DFT results

* Sr2Mn2O5 (Pbam), ferromagnetic (100) planes stacked antiferromagnetically: LDA+U largest spin moment on one atom 3.555 μB; vs lab value: Sr2Mn2O5 (Pbam): ordered moment 3.44 μB (for Mn, 20 K, neutron powder diffraction)
* LiGaSe2 (P-6m2): PBE+D3(BJ) (remark: without LO-TO splitting) highest zone-center phonon frequency 359 cm-1
* Sc3LuN (Pm-3m): WC calculated band gap 0.00 eV
* Lu3Al5VO14 (P321): DFT (r2SCAN) calculated gap between filled and empty bands at the mesh's k-points, which can be wider than the band gap (0 if under 0.1 eV) 0.50 eV
* LiAgF3 (R3c): DFT (PBE) calculated band gap 0.00 eV
* In2AlP3 (I-4m2): DFT (PBEsol) volume 23.6 Å³/atom
* ZrHfCu2 (Pmma), same cell size and shape as ZrTiCu2: DFT (PBE) density of states at the Fermi level 0.847 states/eV per atom
* Ti2NbCu3 (P3m1), at 15 GPa: DFT (PBEsol) lattice constant a 2.609 Å, lattice constant c 13.17 Å, density 8.110 g/cm³, mean distance to the nearest neighbour 2.560 Å, mean distance from the Nb site to its 12 nearest neighbours 2.711 Å
* TcN (P63/mmc), under biaxial strain of +2.4% in the (0001) plane, other dimensions fixed: DFT (PBE) density of states within about 0.2 eV of the Fermi level 0.723 states/eV per atom, mean Fermi velocity 5.088 10⁵ m/s, mean in-plane stress, positive in tension 14.63 GPa
* rock-salt AgCl (Fm-3m), initial structure: P21/m: DFT (r2SCAN) volume 21.3 Å³/atom; vs lab value: volume 21.33 Å³/atom (diffraction)
* Pt3Cd3In2 (Pmm2): DFT (PBEsol) volume 17.9 Å³/atom
* AgInSSe (Cc): mBJ mean electron effective mass 0.18 m_e